Al2GaScN4 in #65, +2% biaxial strain parallel to (100) by r2SCAN (remark: doubtful: two programs disagree under PBEsol) -> mean lattice thermal conductivity at 300 K 8.168 W/(m K), mean lattice thermal conductivity at 300 K with a single isotope of each element 8.187 W/(m K)
MgI2 in P63mc by PET-OMAD-S+D3(BJ) (machine-learned potential) -> mean lattice thermal conductivity at 300 K 2.723 W/(m K), lattice thermal conductivity across the c axis at 300 K 3.708 W/(m K), lattice thermal conductivity along the c axis at 300 K 0.753 W/(m K), mean lattice thermal conductivity at 300 K with a single isotope of each element 2.730 W/(m K)
Al4P3As in #121, [001] axis strained uniaxially by +2.4% by PET-OMat-S (machine-learned potential) -> mean lattice thermal conductivity at 300 K 40.11 W/(m K), lattice thermal conductivity across the c axis at 300 K 40.82 W/(m K), lattice thermal conductivity along the c axis at 300 K 38.69 W/(m K), mean lattice thermal conductivity at 300 K with a single isotope of each element 40.11 W/(m K)
zinc-blende ZnSe in F-43m, -2% biaxial strain in the (110) plane by r2SCAN -> mean lattice thermal conductivity at 300 K 21.38 W/(m K), mean lattice thermal conductivity at 300 K with a single isotope of each element 22.65 W/(m K); vs experiment: unstrained ZnSe (F-43m): thermal conductivity 18 W/(m K) (polycrystal, CVD)
Zn4SSe3 in #156 by PET-OMAD-S (machine-learned potential) -> mean lattice thermal conductivity at 300 K 14.14 W/(m K), lattice thermal conductivity across the c axis at 300 K 14.97 W/(m K), lattice thermal conductivity along the c axis at 300 K 12.46 W/(m K), mean lattice thermal conductivity at 300 K with a single isotope of each element 14.69 W/(m K)
AlIn3As4 in #160 by PET-OMAD-S (machine-learned potential) -> mean lattice thermal conductivity at 300 K 13.55 W/(m K), lattice thermal conductivity across the c axis at 300 K 15.44 W/(m K), mean lattice thermal conductivity at 300 K with a single isotope of each element 13.56 W/(m K)
1T-hafnium diselenide in #164, [0001] axis strained uniaxially by +0.5% by PET-OMat-S+D3(BJ) (machine-learned potential) -> mean lattice thermal conductivity at 300 K 6.685 W/(m K), lattice thermal conductivity across the c axis at 300 K 9.065 W/(m K), lattice thermal conductivity along the c axis at 300 K 1.925 W/(m K), mean lattice thermal conductivity at 300 K with a single isotope of each element 6.761 W/(m K)
Mg3SeO2 in Cmc21 by r2SCAN -> mean lattice thermal conductivity at 300 K 8.601 W/(m K), mean lattice thermal conductivity at 300 K with a single isotope of each element 8.853 W/(m K)
ZnGaPS in R3m by PET-OMAD-S (machine-learned potential) -> mean lattice thermal conductivity at 300 K 35.58 W/(m K), lattice thermal conductivity across the c axis at 300 K 33.76 W/(m K), lattice thermal conductivity along the c axis at 300 K 39.20 W/(m K), mean lattice thermal conductivity at 300 K with a single isotope of each element 37.36 W/(m K)
zinc telluride (ZnTe) in #216 by PBEsol -> mean lattice thermal conductivity at 300 K 22.66 W/(m K), mean lattice thermal conductivity at 300 K with a single isotope of each element 23.92 W/(m K); vs experiment: thermal conductivity 18 W/(m K) (300 K)
chalcopyrite zinc silicon phosphide in #122 by r2SCAN -> mean lattice thermal conductivity at 300 K 27.22 W/(m K), lattice thermal conductivity across the c axis at 300 K 25.38 W/(m K), lattice thermal conductivity along the c axis at 300 K 30.89 W/(m K), mean lattice thermal conductivity at 300 K with a single isotope of each element 28.21 W/(m K)
Nb3Rb2KO9 in #156 by r2SCAN -> mean lattice thermal conductivity at 300 K 6.680 W/(m K), lattice thermal conductivity across the c axis at 300 K 7.015 W/(m K), lattice thermal conductivity along the c axis at 300 K 6.008 W/(m K), mean lattice thermal conductivity at 300 K with a single isotope of each element 6.709 W/(m K)
HgCdS2 in #115, superlattice with a 1 + 1 repeat by PBEsol -> mean lattice thermal conductivity at 300 K 2.317 W/(m K), lattice thermal conductivity across the c axis at 300 K 2.549 W/(m K), lattice thermal conductivity along the c axis at 300 K 1.851 W/(m K), mean lattice thermal conductivity at 300 K with a single isotope of each element 2.343 W/(m K)
calcium chloride (CaCl2) in #166 by PET-MAD-S 1.6+D3(BJ) (machine-learned potential) -> mean lattice thermal conductivity at 300 K 3.596 W/(m K), lattice thermal conductivity across the c axis at 300 K 4.754 W/(m K), lattice thermal conductivity along the c axis at 300 K 1.281 W/(m K), mean lattice thermal conductivity at 300 K with a single isotope of each element 3.638 W/(m K); vs experiment: CaCl2 (Pnnm): thermal conductivity 0.04 W/(cm K)
ZnHgMg2Te4 in #160 by r2SCAN (remark: doubtful) -> mean lattice thermal conductivity at 300 K 2.285 W/(m K), lattice thermal conductivity along the c axis at 300 K 1.000 W/(m K), mean lattice thermal conductivity at 300 K with a single isotope of each element 2.337 W/(m K)
magnesium orthosilicate (Mg2SiO4) in #164, +1.5% biaxial strain parallel to (0001) by PET-OMat-S (machine-learned potential) -> mean lattice thermal conductivity at 300 K 4.787 W/(m K), lattice thermal conductivity across the c axis at 300 K 3.029 W/(m K), lattice thermal conductivity along the c axis at 300 K 8.302 W/(m K), mean lattice thermal conductivity at 300 K with a single isotope of each element 4.853 W/(m K); vs experiment: unstrained Mg2SiO4 (forsterite, Pnma): thermal conductivity 3.46 W/(m K) (ceramic), thermal conductivity 3.3 W/(m K) (ceramic), thermal conductivity 5.06 W/(m K)
MgHg2ZnS4 in R3m by PBEsol (remark: doubtful) -> mean lattice thermal conductivity at 300 K 2.415 W/(m K), lattice thermal conductivity along the c axis at 300 K 1.183 W/(m K), mean lattice thermal conductivity at 300 K with a single isotope of each element 2.457 W/(m K)
ZnMg2O3 in #129, [100] axis strained uniaxially by +1.5% by r2SCAN -> mean lattice thermal conductivity at 300 K 13.36 W/(m K), lattice thermal conductivity across the c axis at 300 K 15.07 W/(m K), lattice thermal conductivity along the c axis at 300 K 9.956 W/(m K), mean lattice thermal conductivity at 300 K with a single isotope of each element 13.70 W/(m K)
SnSrTe2 in #166 by PET-OMat-S (machine-learned potential) (remark: doubtful) -> mean lattice thermal conductivity at 300 K 1.496 W/(m K), lattice thermal conductivity across the c axis at 300 K 1.429 W/(m K), lattice thermal conductivity along the c axis at 300 K 1.629 W/(m K), mean lattice thermal conductivity at 300 K with a single isotope of each element 1.507 W/(m K)
Zn5Hg3S8 in #156 by r2SCAN (remark: doubtful) -> mean lattice thermal conductivity at 300 K 1.139 W/(m K), lattice thermal conductivity along the c axis at 300 K 0.269 W/(m K)
ferroelectric lithium niobate in #161, at 3 gigapascals by PET-OMat-S (machine-learned potential) -> mean lattice thermal conductivity at 300 K 4.499 W/(m K), lattice thermal conductivity across the c axis at 300 K 4.003 W/(m K), lattice thermal conductivity along the c axis at 300 K 5.489 W/(m K), mean lattice thermal conductivity at 300 K with a single isotope of each element 4.508 W/(m K); vs experiment: LiNbO3 (R3c) at ambient pressure: thermal conductivity 4.5 W/(m K) (single crystal, in the basal plane, 300 K), thermal conductivity 4.4 W/(m K) (single crystal, along c, 300 K); LiNbO3 (trigonal, R3c) at ambient pressure: thermal conductivity 4.2 W/(m K) (298 K)
NiAs-type barium oxide in #194 by PET-OMat-S+D3(BJ) (machine-learned potential) -> mean lattice thermal conductivity at 300 K 4.750 W/(m K), lattice thermal conductivity across the c axis at 300 K 4.321 W/(m K), lattice thermal conductivity along the c axis at 300 K 5.608 W/(m K), mean lattice thermal conductivity at 300 K with a single isotope of each element 4.763 W/(m K); vs experiment: BaO (Fm-3m): thermal conductivity 3 W/(m K) (ceramic, 298 K), thermal conductivity 3 W/(m K) (300 K, experimental value quoted from Landolt-Börnstein)
hawleyite (cadmium sulfide) by r2SCAN -> mean lattice thermal conductivity at 300 K 15.93 W/(m K), mean lattice thermal conductivity at 300 K with a single isotope of each element 16.81 W/(m K); vs experiment: CdS (P63mc): thermal conductivity 0.2 W/(cm K) (300 K)
AlInAsSb in #115 by PET-MAD-S 1.6 (machine-learned potential) -> mean lattice thermal conductivity at 300 K 12.25 W/(m K), lattice thermal conductivity across the c axis at 300 K 14.17 W/(m K), lattice thermal conductivity along the c axis at 300 K 8.400 W/(m K), mean lattice thermal conductivity at 300 K with a single isotope of each element 12.34 W/(m K)
SnHfO4 in #113, superlattice with a 2 + 2 repeat by PBEsol -> mean lattice thermal conductivity at 300 K 19.71 W/(m K), lattice thermal conductivity across the c axis at 300 K 17.69 W/(m K), lattice thermal conductivity along the c axis at 300 K 23.74 W/(m K), mean lattice thermal conductivity at 300 K with a single isotope of each element 19.98 W/(m K)
tetragonal magnesium fluoride, strained +1.5% in shear between [001] and [110] by PET-MAD-S 1.6 (machine-learned potential) -> mean lattice thermal conductivity at 300 K 21.92 W/(m K), lattice thermal conductivity across the c axis at 300 K 18.17 W/(m K), lattice thermal conductivity along the c axis at 300 K 29.43 W/(m K), mean lattice thermal conductivity at 300 K with a single isotope of each element 22.27 W/(m K); vs experiment: unstrained MgF2 (P42/mnm): thermal conductivity 15 W/(m K) (293 K), thermal conductivity 21 W/(m K) (single crystal, in the basal plane), thermal conductivity 30 W/(m K) (single crystal, along c)
thallium bismuth sulfide (TlBiS2) in #166 by PET-OMat-S (machine-learned potential) (remark: doubtful) -> mean lattice thermal conductivity at 300 K 0.840 W/(m K), lattice thermal conductivity across the c axis at 300 K 0.948 W/(m K), lattice thermal conductivity along the c axis at 300 K 0.625 W/(m K), mean lattice thermal conductivity at 300 K with a single isotope of each element 0.841 W/(m K); vs experiment: thermal conductivity 0.875 W/(m K) (300 K)
Si7Ge in #215 by PET-OMat-S (machine-learned potential) -> mean lattice thermal conductivity at 300 K 62.85 W/(m K), mean lattice thermal conductivity at 300 K with a single isotope of each element 70.10 W/(m K)
Cd3BeS4 in #215 by PET-OMat-S (machine-learned potential) -> mean lattice thermal conductivity at 300 K 7.012 W/(m K), mean lattice thermal conductivity at 300 K with a single isotope of each element 7.252 W/(m K)
Sn3SiO8 in #148 by r2SCAN (remark: doubtful: two programs disagree under PBEsol) -> mean lattice thermal conductivity at 300 K 8.209 W/(m K), lattice thermal conductivity across the c axis at 300 K 7.956 W/(m K), lattice thermal conductivity along the c axis at 300 K 8.715 W/(m K), mean lattice thermal conductivity at 300 K with a single isotope of each element 8.374 W/(m K)
c-boron nitride by r2SCAN -> mean lattice thermal conductivity at 300 K 842.0 W/(m K), mean lattice thermal conductivity at 300 K with a single isotope of each element 1858 W/(m K); vs experiment: thermal conductivity 760 W/(m K) (300 K)
Li2ZrF6 in P-31m by PET-MAD-S 1.6+D3(BJ) (machine-learned potential) -> mean lattice thermal conductivity at 300 K 4.179 W/(m K), lattice thermal conductivity across the c axis at 300 K 3.857 W/(m K), lattice thermal conductivity along the c axis at 300 K 4.825 W/(m K), mean lattice thermal conductivity at 300 K with a single isotope of each element 4.200 W/(m K)